Relaxed structures from a DFT study of C on O's site in YOF (R-3m)

They can include metastable forms and reference structures, such as a clean host or a free molecule. Learned potentials proposed many of the starting structures, and made any amorphous part.

A periodic cell (CF44O43Y44, charge +4), relaxed in r2SCAN with forces of up to 0.18 eV/Å left:
132
Lattice="-1.8981 -1.0959 12.5995 -11.3886 2.1917 -6.2998 3.7962 -10.9587 -6.2998" pbc="T T T"
O -7.267 -7.414 -9.352
O -7.669 -4.313 -8.591
Y -3.637 -8.96 -7.983
Y -5.824 -5.347 -8.023
F -5.239 -7.486 -7.839
Y -7.51 -8.856 -7.67
F -1.84 -9.921 -6.951
F -9.531 -3.272 -6.95
F -7.541 -6.514 -6.838
F -2.101 -5.658 -5.752
F -3.747 -8.623 -5.682
F -0.076 -8.591 -5.679
F -5.467 -5.535 -5.716
F -9.499 -5.477 -5.572
F -7.601 -2.204 -5.606
F -7.554 -8.791 -5.491
F -9.894 1.289 -5.323
Y 1.544 -9.954 -5.12
Y -0.182 -6.51 -4.62
Y -5.674 -3.302 -4.556
Y -1.971 -9.865 -4.525
Y -7.576 -6.582 -4.505
Y -9.45 -3.334 -4.542
Y -7.609 -0.043 -4.539
Y -3.83 -6.581 -4.435
O -5.691 -7.69 -3.96
O -7.534 -4.417 -4.01
O -3.781 -4.39 -3.97
O -9.498 -1.147 -4.002
O -5.713 -1.121 -4.014
O -1.929 -7.685 -3.945
O 2.227 -8.238 -3.761
C 2.751 -9.615 -3.313
O 0.086 -6.603 -2.397
O -11.367 0.139 -2.37
O -5.699 -9.896 -2.268
O -1.903 -9.889 -2.263
O -7.588 -6.589 -2.252
O -9.462 -3.325 -2.281
O -5.665 -3.31 -2.261
O -1.893 -3.295 -2.308
O -7.57 -0.085 -2.279
O -3.828 -0.013 -2.327
O -3.792 -6.583 -2.231
O 2.047 -9.864 -2.081
Y -9.484 -7.67 -1.789
Y -0.017 -4.399 -1.785
Y -1.906 -1.139 -1.815
Y -5.685 -7.688 -1.708
Y -1.882 -7.691 -1.701
Y -7.561 -4.403 -1.696
Y -3.778 -4.39 -1.699
Y -9.473 -1.159 -1.725
Y -5.657 -1.162 -1.719
Y 1.896 -7.59 -1.574
F -7.54 -8.814 -0.688
F -3.797 -8.773 -0.656
F 0.03 -8.765 -0.713
F -1.847 -5.51 -0.714
F 0.039 -2.26 -0.704
F -7.603 -2.216 -0.664
F -9.423 1.06 -0.665
F -9.513 -5.521 -0.642
F -5.688 -5.498 -0.641
F -3.723 -2.144 -0.623
F -9.532 -7.882 0.562
F -0.018 -10.958 0.669
F -5.694 -7.67 0.705
F -1.895 -7.683 0.688
F -7.592 -4.404 0.713
F -3.791 -4.378 0.697
F -0.021 -4.426 0.69
F -9.509 -1.097 0.688
F -5.712 -1.141 0.72
F -1.705 -1.074 0.701
Y -7.552 -8.637 1.583
Y -3.845 -8.761 1.737
Y -0.009 -8.773 1.721
Y -9.456 -5.487 1.74
Y -1.887 -5.511 1.713
Y -0.019 -2.411 1.679
Y -11.405 -2.208 1.713
Y -7.615 -2.201 1.745
Y -5.674 -5.466 1.759
Y -3.844 -2.239 1.769
Y -9.491 1.064 1.805
O -1.958 -9.851 2.262
O 1.9 -9.87 2.268
O -3.788 -6.58 2.283
O 0.008 -6.585 2.295
O -7.561 -6.545 2.306
O -9.503 -3.304 2.264
O -1.928 -3.303 2.298
O -11.398 -0.028 2.297
O -7.602 0.013 2.296
O -3.834 0.004 2.266
O -5.827 -9.835 2.378
O -5.709 -3.316 2.356
O -0.015 -8.765 3.975
O -1.87 -5.446 3.977
O -11.43 -2.224 3.952
O -7.64 -2.17 4.042
O -3.803 -2.181 4.039
O -3.859 -8.738 4.066
O -5.709 -5.557 4.109
Y -1.926 -9.836 4.458
Y 0.015 -6.596 4.541
Y -3.72 -6.511 4.516
Y -11.428 -0.023 4.53
Y -5.727 -3.295 4.607
Y -1.903 -3.275 4.564
Y -9.539 -3.237 4.571
Y -7.611 0 4.606
Y -3.836 -0.022 4.582
F -0.056 -10.969 5.337
F -1.893 -7.592 5.568
F -7.649 -4.378 5.607
F -3.769 -4.399 5.615
F 0.006 -4.422 5.609
F -5.715 -1.099 5.627
F -1.852 -1.076 5.649
F -9.686 -1.056 5.72
F -5.719 -3.308 6.972
F -1.893 -3.269 6.963
F -7.687 0.001 7.012
F -0.042 -6.846 7.175
Y -3.851 -4.362 8.005
Y -5.738 -1.106 8.022
Y -1.928 -1.118 8.053
O -1.992 -5.488 8.503
O -3.826 -2.202 8.561
O -1.904 -1.119 10.298

A periodic cell (CF22O21Y22, charge +5, atomic moments summing to 0.8 μB), relaxed in r2SCAN with forces of up to 0.38 eV/Å left:
66
Lattice="7.5924 -6.5752 0 -7.5924 -2.1917 6.2998 -1.8981 -7.6711 -6.2998" pbc="T T T"
F -0.229 -8.628 -5.408
Y 3.462 -13.179 -5.146
Y 1.702 -9.685 -4.585
O 1.985 -14.2 -3.986
O 0.053 -10.99 -3.958
O 1.769 -7.579 -3.918
O 4.246 -11.626 -3.678
O -1.619 -6.604 -3.249
C -2.91 -6.269 -3.203
O 2.113 -9.915 -2.389
O -1.797 -9.724 -2.39
O -5.591 -9.839 -2.276
O 5.681 -9.819 -2.327
O 0.077 -13.165 -2.235
O -3.582 -6.663 -2.071
Y -3.71 -10.934 -1.753
Y 0.104 -10.994 -1.71
Y 2.115 -7.822 -1.671
Y -5.652 -7.699 -1.707
Y -0.043 -4.244 -1.745
F 0.419 -6.426 -1.593
Y 3.892 -10.875 -1.486
Y -1.715 -7.832 -1.345
F 2.008 -12.04 -0.701
F -1.853 -11.948 -0.676
F 0.185 -8.852 -0.666
F -7.486 -8.787 -0.71
F 0.026 -2.204 -0.704
F -5.712 -11.948 -0.601
F 3.962 -8.733 -0.581
F -1.801 -5.437 -0.629
F -3.632 -8.91 -0.528
F 3.543 -4.463 0.448
F -1.922 -14.363 0.568
F 2.018 -7.51 0.628
F 0.244 -4.445 0.594
F 0.081 -10.988 0.721
F -5.606 -7.658 0.651
F -1.787 -7.682 0.826
F -3.735 -4.361 0.761
F -1.609 -0.981 0.77
F -3.824 -11.295 1.049
Y -7.499 -8.596 1.53
Y -1.774 -12.027 1.711
Y -5.626 -5.454 1.734
Y -1.828 -5.496 1.745
Y 0.05 -2.392 1.676
Y -3.783 -8.778 1.812
Y 0.098 -8.77 1.788
Y 3.874 -8.771 1.803
Y 1.911 -5.513 1.853
O -3.736 -6.582 2.248
O -1.846 -9.854 2.28
O 1.995 -9.839 2.313
O -7.518 -6.577 2.312
O 0.057 -6.569 2.321
O -1.813 -3.307 2.272
O 0.086 -8.768 4.014
O -5.667 -5.509 4.043
O -1.849 -5.411 4.011
O -3.816 -8.735 4.078
Y -3.726 -6.467 4.43
Y -1.807 -9.844 4.494
Y 0.053 -6.555 4.54
Y -5.636 -3.277 4.552
F -1.89 -7.646 5.333

A periodic cell (CF44O43Y44, charge +5, atomic moments summing to 0.8 μB), relaxed in r2SCAN with forces of up to 0.10 eV/Å left:
132
Lattice="-1.8981 -1.0959 12.5995 -11.3886 2.1917 -6.2998 3.7962 -10.9587 -6.2998" pbc="T T T"
O -7.401 -7.69 -9.548
O -7.68 -4.313 -8.586
Y -3.654 -8.951 -7.993
F -5.361 -7.54 -7.993
Y -5.812 -5.322 -8.005
Y -7.494 -8.916 -7.658
F -1.841 -9.898 -6.939
F -7.563 -6.56 -6.932
F -9.544 -3.248 -6.936
F -2.133 -5.649 -5.764
F -3.763 -8.585 -5.71
F -0.035 -8.583 -5.664
F -5.496 -5.576 -5.734
F -9.48 -5.472 -5.565
F -7.605 -2.205 -5.605
F -7.561 -8.79 -5.487
F -9.868 1.259 -5.361
Y 1.551 -9.945 -5.131
Y -0.236 -6.472 -4.648
Y -1.979 -9.859 -4.525
Y -7.576 -6.586 -4.511
Y -9.446 -3.331 -4.522
Y -5.684 -3.288 -4.545
Y -7.61 -0.045 -4.54
Y -3.846 -6.576 -4.432
O -5.699 -7.693 -3.959
O -1.946 -7.685 -3.952
O -7.529 -4.42 -4.007
O -3.803 -4.386 -3.98
O -9.49 -1.154 -3.987
O -5.729 -1.118 -4.008
O 2.288 -8.287 -3.702
C 2.703 -9.508 -3.196
O 0.095 -6.595 -2.417
O -11.364 0.103 -2.352
O -5.717 -9.895 -2.259
O -1.912 -9.888 -2.263
O -7.6 -6.589 -2.264
O -9.46 -3.335 -2.27
O -1.916 -3.291 -2.317
O -7.573 -0.075 -2.271
O -3.844 -0.007 -2.331
O -3.798 -6.577 -2.229
O -5.664 -3.298 -2.247
O 2.024 -9.885 -2.088
Y -9.494 -7.667 -1.794
Y -0.037 -4.38 -1.797
Y -1.914 -1.14 -1.822
Y -5.694 -7.682 -1.714
Y -1.895 -7.687 -1.706
Y -7.556 -4.409 -1.698
Y -3.787 -4.389 -1.7
Y -9.461 -1.174 -1.708
Y -5.664 -1.15 -1.711
Y 1.863 -7.515 -1.508
F -7.554 -8.797 -0.691
F -3.805 -8.766 -0.665
F 0.036 -8.752 -0.716
F -1.844 -5.506 -0.722
F 0.01 -2.268 -0.706
F -7.599 -2.222 -0.65
F -9.514 -5.526 -0.628
F -5.703 -5.5 -0.643
F -3.699 -2.112 -0.595
F -9.422 1.054 -0.647
F -9.584 -7.918 0.561
F -0.03 -10.952 0.664
F -5.702 -7.664 0.701
F -1.896 -7.68 0.681
F -7.592 -4.417 0.729
F -3.803 -4.378 0.691
F -0.021 -4.432 0.696
F -9.516 -1.094 0.696
F -5.708 -1.129 0.738
F -1.631 -1.022 0.764
Y -7.532 -8.662 1.557
Y -3.847 -8.757 1.725
Y -0.02 -8.774 1.73
Y -1.893 -5.512 1.709
Y -9.423 -5.438 1.732
Y -0.004 -2.43 1.682
Y -11.416 -2.193 1.716
Y -7.612 -2.186 1.749
Y -5.681 -5.473 1.759
Y -3.848 -2.246 1.773
Y -9.502 1.064 1.818
O 1.892 -9.865 2.264
O -1.968 -9.843 2.261
O -7.595 -6.595 2.332
O -3.797 -6.576 2.274
O 0.011 -6.588 2.296
O -9.503 -3.29 2.265
O -1.929 -3.3 2.292
O -11.411 -0.023 2.302
O -7.608 0.027 2.296
O -3.805 0.029 2.264
O -5.822 -9.841 2.36
O -5.713 -3.321 2.354
O -0.026 -8.77 3.984
O -1.871 -5.445 3.971
O -11.438 -2.221 3.955
O -7.643 -2.166 4.041
O -3.814 -2.178 4.039
O -3.879 -8.729 4.06
O -5.722 -5.557 4.102
Y -1.946 -9.83 4.451
Y 0.008 -6.601 4.537
Y -3.722 -6.504 4.506
Y -11.444 -0.022 4.541
Y -5.732 -3.293 4.604
Y -1.911 -3.286 4.565
Y -9.542 -3.221 4.576
Y -7.628 0.006 4.61
Y -3.885 -0.038 4.606
F -0.1 -10.983 5.346
F -1.91 -7.58 5.571
F 0.004 -4.453 5.628
F -7.649 -4.375 5.616
F -3.779 -4.398 5.608
F -5.727 -1.098 5.624
F -1.857 -1.065 5.639
F -9.683 -1.06 5.714
F -5.73 -3.294 6.97
F -1.901 -3.255 6.953
F -7.69 0.003 7.006
F -0.052 -6.92 7.236
Y -3.869 -4.346 7.997
Y -5.755 -1.097 8.024
Y -1.939 -1.114 8.056
O -2.008 -5.466 8.493
O -3.839 -2.191 8.561
O -1.918 -1.112 10.304

A periodic cell (CF22O21Y22, charge +1, atomic moments summing to 0.7 μB), relaxed in r2SCAN:
66
Lattice="7.5924 -6.5752 0 -7.5924 -2.1917 6.2998 -1.8981 -7.6711 -6.2998" pbc="T T T"
F 0.084 -8.772 -5.701
Y 1.897 -9.859 -4.579
Y 3.83 -13.145 -4.54
Y -1.86 -9.847 -4.51
O 3.781 -10.993 -4.031
O 0.017 -10.925 -3.985
O 1.895 -7.619 -3.959
C -1.61 -7.509 -3.762
O -0.658 -6.897 -2.849
O -0.009 -13.129 -2.32
O -5.674 -9.862 -2.315
O 1.931 -9.881 -2.294
O 5.668 -9.855 -2.304
O -1.917 -9.917 -2.219
O -3.843 -6.573 -2.222
Y -5.716 -7.655 -1.786
Y -3.807 -11 -1.727
Y 0.001 -10.961 -1.718
Y 3.804 -10.984 -1.731
Y 1.992 -7.769 -1.716
Y 5.729 -7.647 -1.719
Y -0.037 -4.262 -1.748
Y -2.107 -7.805 -1.497
F 1.556 -5.672 -0.965
F -7.566 -8.744 -0.797
F -5.644 -12.066 -0.696
F -1.906 -12.062 -0.68
F 1.863 -12.016 -0.674
F 3.833 -8.756 -0.67
F 0.014 -8.622 -0.714
F -1.771 -5.542 -0.698
F -0.01 -2.189 -0.704
F -3.891 -8.859 -0.613
F -1.844 -14.194 0.624
F -5.604 -7.599 0.612
F 3.658 -4.422 0.603
F -3.792 -10.974 0.738
F -0.016 -10.908 0.676
F 1.952 -7.644 0.68
F -3.74 -4.404 0.65
F 0.062 -4.342 0.678
F -1.929 -7.703 0.791
F 5.809 -7.622 0.753
Y -7.439 -8.667 1.454
Y -1.903 -12.053 1.719
Y 0.025 -8.762 1.743
Y 3.838 -8.751 1.738
Y -5.66 -5.451 1.724
Y -1.88 -5.466 1.728
Y 1.887 -5.469 1.736
Y -3.777 -8.775 1.796
O -1.884 -9.866 2.32
O 1.934 -9.854 2.264
O -7.54 -6.562 2.304
O -3.8 -6.572 2.303
O 0.006 -6.568 2.27
O 3.819 -6.549 2.274
O -1.867 -3.291 2.291
O 0.021 -8.76 4.001
O -5.689 -5.458 4.027
O -1.9 -5.498 3.988
O -3.774 -8.772 4.054
Y -0.012 -6.562 4.546
Y -5.664 -3.284 4.539
Y -3.789 -6.565 4.552
F -1.889 -7.65 5.643

A periodic cell (CF22O21Y22, charge +6), relaxed in HSE06 with forces of up to 0.20 eV/Å left:
66
Lattice="7.5924 -6.5752 0 -7.5924 -2.1917 6.2998 -1.8981 -7.6711 -6.2998" pbc="T T T"
F -0.259 -8.596 -5.373
Y 3.454 -13.183 -5.097
Y 1.666 -9.627 -4.595
O 1.95 -14.195 -4.004
O 0.061 -10.997 -3.985
O 1.78 -7.528 -3.94
O 4.37 -11.737 -3.55
O -1.606 -6.712 -3.291
C -2.754 -6.247 -3.036
O 2.116 -9.858 -2.407
O -1.778 -9.777 -2.387
O -5.603 -9.834 -2.271
O 5.68 -9.781 -2.333
O -3.535 -6.945 -2.306
O 0.058 -13.166 -2.245
Y -3.718 -10.948 -1.772
Y 0.119 -11.009 -1.74
Y 2.101 -7.765 -1.694
Y -5.705 -7.707 -1.729
Y -0.051 -4.216 -1.745
F 0.361 -6.424 -1.599
Y 3.875 -10.729 -1.443
Y -1.685 -7.941 -1.306
F 2.111 -12.071 -0.822
F -1.854 -11.943 -0.677
F 0.2 -8.881 -0.665
F -7.497 -8.772 -0.718
F -1.947 -5.508 -0.739
F 0.011 -2.197 -0.696
F -5.732 -11.929 -0.595
F 3.965 -8.665 -0.568
F -3.595 -8.966 -0.493
F 3.597 -4.48 0.463
F -1.952 -14.351 0.593
F -5.609 -7.624 0.616
F 1.985 -7.486 0.61
F 0.171 -4.46 0.585
F 0.128 -11.021 0.693
F -1.779 -7.664 0.822
F -3.755 -4.321 0.756
F -1.565 -0.927 0.853
F -3.825 -11.452 1.135
Y -7.466 -8.563 1.488
Y -1.727 -11.972 1.692
Y 0.047 -2.41 1.683
Y 3.858 -8.768 1.829
Y -3.775 -8.735 1.823
Y 0.111 -8.742 1.806
Y -1.84 -5.491 1.752
Y 1.884 -5.511 1.847
Y -5.627 -5.443 1.759
O -1.832 -9.829 2.261
O 1.987 -9.834 2.327
O -7.524 -6.58 2.327
O -3.744 -6.56 2.251
O 0.041 -6.558 2.334
O -1.827 -3.305 2.275
O 0.077 -8.748 4.018
O -5.677 -5.506 4.045
O -1.862 -5.418 4.003
O -3.811 -8.71 4.061
Y -3.727 -6.453 4.434
Y -1.803 -9.809 4.468
Y 0.031 -6.543 4.545
Y -5.65 -3.274 4.548
F -1.919 -7.649 5.404

A periodic cell (CF22O21Y22, charge +5, net moment 1 μB), relaxed in HSE06 with forces of up to 0.27 eV/Å left:
66
Lattice="7.5924 -6.5752 0 -7.5924 -2.1917 6.2998 -1.8981 -7.6711 -6.2998" pbc="T T T"
F -0.236 -8.622 -5.388
Y 3.467 -13.191 -5.137
Y 1.693 -9.661 -4.574
O 1.982 -14.208 -3.987
O 0.058 -10.989 -3.956
O 1.766 -7.566 -3.922
O 4.243 -11.647 -3.673
O -1.633 -6.629 -3.249
C -2.916 -6.283 -3.195
O 2.117 -9.9 -2.39
O -1.798 -9.729 -2.39
O -5.593 -9.84 -2.285
O 5.691 -9.817 -2.328
O 0.073 -13.169 -2.236
O -3.566 -6.672 -2.069
Y -3.711 -10.936 -1.765
Y 0.106 -10.996 -1.72
Y 2.116 -7.813 -1.682
Y -5.657 -7.702 -1.721
Y -0.037 -4.236 -1.745
F 0.423 -6.421 -1.611
Y 3.895 -10.872 -1.496
Y -1.716 -7.843 -1.347
F 2.011 -12.037 -0.712
F -1.853 -11.943 -0.681
F 0.179 -8.852 -0.678
F -7.481 -8.789 -0.704
F 0.03 -2.207 -0.707
F -5.717 -11.943 -0.594
F 3.957 -8.736 -0.593
F -1.798 -5.434 -0.628
F -3.627 -8.919 -0.526
F 3.567 -4.469 0.46
F -1.922 -14.356 0.562
F -5.616 -7.656 0.648
F 2.016 -7.499 0.617
F 0.254 -4.438 0.602
F 0.078 -10.987 0.729
F -3.739 -4.36 0.75
F -1.785 -7.68 0.811
F -1.601 -0.98 0.782
F -3.828 -11.303 1.072
Y -7.503 -8.584 1.53
Y -1.775 -12.018 1.722
Y -5.627 -5.454 1.742
Y 0.053 -2.398 1.689
Y -3.785 -8.767 1.816
Y 0.096 -8.765 1.796
Y 3.871 -8.776 1.804
Y -1.832 -5.499 1.752
Y 1.915 -5.514 1.861
O -1.845 -9.846 2.283
O 1.993 -9.838 2.312
O -7.522 -6.572 2.316
O -3.735 -6.578 2.255
O 0.056 -6.568 2.328
O -1.813 -3.314 2.273
O 0.086 -8.771 4.01
O -5.66 -5.507 4.036
O -1.855 -5.416 4.006
O -3.813 -8.734 4.066
Y -3.725 -6.47 4.431
Y -1.806 -9.846 4.482
Y 0.048 -6.559 4.54
Y -5.632 -3.279 4.541
F -1.892 -7.656 5.351

A periodic cell (CF22O21Y22, charge +4), relaxed in HSE06 with forces of up to 0.56 eV/Å left:
66
Lattice="7.5924 -6.5752 0 -7.5924 -2.1917 6.2998 -1.8981 -7.6711 -6.2998" pbc="T T T"
F -0.25 -8.625 -5.423
Y 3.604 -13.029 -4.878
Y -1.887 -10.039 -4.581
Y 1.849 -9.787 -4.512
O 1.964 -14.176 -3.951
O 0.037 -10.984 -3.989
O 3.709 -10.999 -4.031
O 1.786 -7.576 -3.869
C -2.072 -6.774 -3.425
O -0.931 -6.804 -2.809
O -3.132 -6.782 -2.646
O -0.025 -13.171 -2.285
O -5.667 -9.886 -2.297
O 5.678 -9.879 -2.329
O -1.864 -9.778 -2.317
O 1.957 -9.87 -2.24
Y 0.049 -11.014 -1.757
Y -5.795 -7.756 -1.769
Y 5.771 -7.672 -1.771
Y -3.815 -10.993 -1.725
Y 3.853 -10.893 -1.733
Y -0.027 -4.255 -1.742
Y 2.104 -7.773 -1.631
Y -1.885 -7.975 -1.156
F 2.195 -12.248 -0.971
F 1.471 -5.741 -1.015
F -7.544 -8.794 -0.757
F -1.91 -11.943 -0.713
F -3.857 -8.697 -0.651
F -0.009 -2.229 -0.699
F -5.773 -12 -0.584
F 3.936 -8.767 -0.649
F 0.113 -8.629 -0.641
F -1.844 -5.624 -0.636
F -1.871 -14.179 0.527
F 3.596 -4.501 0.513
F 0.144 -10.995 0.592
F -5.699 -7.637 0.647
F 2.036 -7.642 0.731
F -3.788 -4.388 0.657
F 0.045 -4.382 0.694
F -3.852 -10.902 0.752
F -1.665 -0.978 0.849
F -1.906 -7.757 0.949
Y -7.484 -8.624 1.474
Y -1.908 -12.063 1.701
Y 0.083 -8.798 1.826
Y 3.851 -8.776 1.775
Y -5.66 -5.462 1.75
Y -1.921 -5.488 1.765
Y 1.872 -5.516 1.769
Y -3.824 -8.802 1.854
O -1.84 -9.921 2.297
O 1.96 -9.867 2.322
O -7.572 -6.598 2.318
O -3.823 -6.596 2.294
O -0.003 -6.581 2.288
O -1.872 -3.323 2.311
O -3.744 -8.796 4.048
O 0.043 -8.768 4.024
O -5.707 -5.473 4.011
O -1.951 -5.465 4.021
Y -3.827 -6.56 4.505
Y -0.04 -6.556 4.517
Y -5.669 -3.311 4.556
F -1.916 -7.669 5.527

A periodic cell (CF22O21Y22, charge +3, net moment 1 μB), relaxed in HSE06 with forces of up to 0.40 eV/Å left:
66
Lattice="7.5924 -6.5752 0 -7.5924 -2.1917 6.2998 -1.8981 -7.6711 -6.2998" pbc="T T T"
F -0.207 -8.654 -5.474
Y 3.676 -13.043 -4.817
Y -1.891 -9.979 -4.548
Y 1.852 -9.797 -4.522
O 3.715 -10.961 -4.069
O 0.035 -10.972 -3.99
O 1.975 -14.186 -3.94
O 1.788 -7.593 -3.874
C -1.988 -6.889 -3.396
O -0.808 -6.593 -2.676
O -3.15 -6.63 -2.616
O -0.024 -13.178 -2.296
O -5.68 -9.903 -2.292
O -1.86 -9.854 -2.276
O 5.676 -9.884 -2.342
O 1.96 -9.89 -2.247
Y 0.057 -11.026 -1.756
Y 3.875 -10.954 -1.766
Y -5.787 -7.767 -1.76
Y 5.758 -7.685 -1.767
Y -0.057 -4.327 -1.777
Y -3.817 -11.005 -1.721
Y 2.088 -7.784 -1.647
Y -1.884 -7.947 -1.271
F 1.547 -5.712 -0.959
F 2.164 -12.249 -0.938
F -1.909 -11.993 -0.695
F -7.556 -8.793 -0.749
F 3.922 -8.769 -0.659
F -3.862 -8.692 -0.682
F 0.112 -8.624 -0.656
F -0.02 -2.245 -0.71
F -5.772 -12.032 -0.6
F -1.879 -5.537 -0.566
F -1.89 -14.214 0.536
F 3.636 -4.503 0.546
F 0.139 -10.961 0.579
F -3.859 -10.883 0.717
F -5.706 -7.664 0.667
F 2.028 -7.651 0.736
F -3.82 -4.369 0.672
F 0.055 -4.361 0.715
F 5.886 -7.582 0.809
F -1.912 -7.752 0.881
Y -7.54 -8.638 1.529
Y -1.912 -12.06 1.693
Y -5.663 -5.462 1.745
Y -3.824 -8.789 1.831
Y 0.061 -8.794 1.807
Y 3.84 -8.78 1.774
Y -1.916 -5.481 1.761
Y 1.878 -5.505 1.758
O -1.854 -9.913 2.289
O 1.937 -9.866 2.326
O -7.575 -6.551 2.266
O -3.815 -6.593 2.293
O -0.006 -6.583 2.281
O -1.874 -3.309 2.316
O -3.753 -8.8 4.032
O 0.028 -8.773 4.018
O -5.715 -5.497 4.003
O -1.947 -5.476 4.026
Y -3.833 -6.575 4.518
Y -0.039 -6.57 4.517
Y -5.692 -3.33 4.559
F -1.917 -7.683 5.542

A periodic cell (CF22O21Y22, charge +2, net moment 2 μB), relaxed in HSE06 with forces of up to 0.45 eV/Å left:
66
Lattice="7.5924 -6.5752 0 -7.5924 -2.1917 6.2998 -1.8981 -7.6711 -6.2998" pbc="T T T"
F 0.039 -8.706 -5.65
Y 3.729 -13.108 -4.59
Y -1.886 -9.929 -4.53
Y 1.876 -9.826 -4.547
O 3.757 -10.988 -4.032
O 0.008 -10.927 -3.978
O 1.87 -7.58 -3.915
C -1.687 -7.522 -3.819
O -0.795 -6.99 -2.976
O -0.017 -13.117 -2.311
O 1.936 -9.88 -2.285
O 5.671 -9.862 -2.303
O -5.661 -9.846 -2.313
O -3.794 -6.615 -2.26
O -1.929 -9.855 -2.248
Y 3.81 -11.001 -1.751
Y -5.709 -7.641 -1.801
Y -3.811 -10.994 -1.725
Y 0.004 -10.951 -1.727
Y 2.051 -7.784 -1.668
Y 5.745 -7.647 -1.716
Y -0.016 -4.213 -1.733
Y -2.118 -7.812 -1.397
F 1.491 -5.709 -1.037
F -7.538 -8.72 -0.787
F -5.654 -12.042 -0.664
F -1.912 -12.039 -0.674
F 1.884 -12.027 -0.699
F 3.853 -8.778 -0.657
F 0.008 -8.575 -0.732
F -1.71 -5.591 -0.728
F -0.002 -2.184 -0.686
F -3.879 -8.855 -0.587
F -5.598 -7.592 0.626
F -3.72 -4.432 0.641
F 3.627 -4.442 0.591
F -1.825 -14.226 0.66
F -0.001 -10.905 0.679
F 1.956 -7.64 0.693
F 0.062 -4.353 0.687
F -3.801 -10.956 0.789
F -1.936 -7.712 0.807
F 5.795 -7.625 0.773
Y -7.371 -8.617 1.421
Y -1.904 -12.052 1.739
Y -5.644 -5.437 1.743
Y -3.767 -8.783 1.849
Y 0.04 -8.768 1.779
Y 3.841 -8.753 1.752
Y -1.89 -5.479 1.759
Y 1.868 -5.475 1.767
O -1.864 -9.87 2.341
O 1.949 -9.848 2.279
O -7.52 -6.588 2.327
O -3.799 -6.575 2.323
O -0.003 -6.575 2.294
O 3.794 -6.542 2.283
O -1.872 -3.311 2.304
O 0.038 -8.756 4.018
O -1.905 -5.49 4.002
O -5.675 -5.433 4.033
O -3.751 -8.772 4.081
Y -0.015 -6.556 4.55
Y -5.645 -3.267 4.545
Y -3.786 -6.553 4.552
F -1.882 -7.639 5.649

A periodic cell (CF22O21Y22, charge +1, net moment 1 μB), relaxed in HSE06 with forces of up to 0.21 eV/Å left:
66
Lattice="7.5924 -6.5752 0 -7.5924 -2.1917 6.2998 -1.8981 -7.6711 -6.2998" pbc="T T T"
F -0.111 -8.694 -5.515
Y 3.639 -13.066 -4.846
Y 1.852 -9.82 -4.554
Y -1.929 -9.843 -4.516
O -0.028 -10.962 -4.019
O 3.749 -10.964 -3.993
O 1.889 -7.642 -4.004
C -2.181 -7.508 -3.766
O -3.176 -6.996 -2.866
O -0.02 -13.163 -2.276
O -5.707 -9.879 -2.313
O 1.883 -9.84 -2.3
O 5.711 -9.846 -2.31
O -1.863 -9.92 -2.229
O 0.06 -6.571 -2.204
Y 0.019 -10.998 -1.762
Y 3.829 -10.825 -1.763
Y 5.718 -7.67 -1.78
Y -3.799 -10.953 -1.732
Y -5.789 -7.771 -1.742
Y 1.944 -7.647 -1.738
Y -0.002 -4.381 -1.723
Y -1.681 -7.797 -1.508
F 2.264 -12.259 -1.019
F -5.755 -11.994 -0.674
F -1.927 -12.045 -0.682
F -7.579 -8.783 -0.702
F 3.785 -8.781 -0.747
F -3.807 -8.641 -0.703
F -2.059 -5.545 -0.733
F 1.926 -5.469 -0.682
F 0.002 -2.191 -0.666
F 0.095 -8.845 -0.587
F -1.92 -14.199 0.612
F 0.143 -11.121 0.579
F 5.588 -7.661 0.598
F 3.721 -4.303 0.607
F -3.823 -10.928 0.677
F 1.935 -7.653 0.708
F -5.747 -7.629 0.683
F -0.068 -4.419 0.656
F -3.846 -4.337 0.689
F -1.863 -7.673 0.787
Y -1.893 -12.079 1.712
Y -3.801 -8.767 1.732
Y 3.788 -8.754 1.743
Y -1.921 -5.454 1.746
Y 1.861 -5.468 1.734
Y 0.031 -8.756 1.785
Y -7.62 -8.747 1.807
Y -5.698 -5.489 1.764
O -1.855 -9.897 2.245
O 1.886 -9.864 2.318
O -7.615 -6.59 2.327
O -3.808 -6.569 2.276
O -0.007 -6.557 2.302
O 3.776 -6.509 2.323
O -1.901 -3.257 2.297
O -3.774 -8.766 3.969
O -0.001 -8.754 4.017
O -5.715 -5.483 3.992
O -1.93 -5.442 3.993
Y -3.824 -6.557 4.512
Y -0.019 -6.548 4.548
Y -5.717 -3.298 4.571
F -1.933 -7.638 5.498
